Simulation summary

TaV2MoO6 [R3], at 7.5 GPa; r²SCAN (remark: doubtful); volume 10.6 Å³/atom
VMoN [P31m]; r²SCAN; volume 11.3 Å³/atom
GaInSb2O8 [P-1]; MACE-MPA-0 (machine-learned potential); volume 11.9 Å³/atom
Ga4InN2As3 [R3m], at 3 GPa; HSE; volume 18.4 Å³/atom
Ti2PdNiZn2In2 [P-4m2]; BEEF-vdW; volume 16.4 Å³/atom
Sc3Sn [P63/mmc]; SevenNet-l3i5 (machine-learned potential); volume 23.0 Å³/atom
Al3Ga2Se8 [C2/m]; optPBE-vdW; volume 22.9 Å³/atom
Tl4CdP4S [R3m], at 1.5 GPa; BEEF-vdW; volume 27.9 Å³/atom
Cs2Zn2AsSb [P-6m2]; HSE; volume 34.1 Å³/atom
CoCrTa2 [I4/mmm]; MACE-MPA-0 (machine-learned potential); volume 14.6 Å³/atom
CuSr2 [Fm-3m]; GGA-PBEsol; volume 35.0 Å³/atom
HfZnCuAl [F-43m]; HSE; volume 15.6 Å³/atom
CaPtN [P42/mmc], +1.5% biaxial strain in the (110) plane; GGA-PBEsol; volume 16.7 Å³/atom
CuRb2Cs3Sb2 [R-3m]; r²SCAN; volume 42.3 Å³/atom
SrMgCuGa [R3m]; HSE; volume 25.2 Å³/atom
wurtzite CdO [P63mc]; GGA-PBEsol; volume 16.3 Å³/atom; vs experiment: CdO (Fm-3m): volume = 12.94 Å³/atom (diffraction)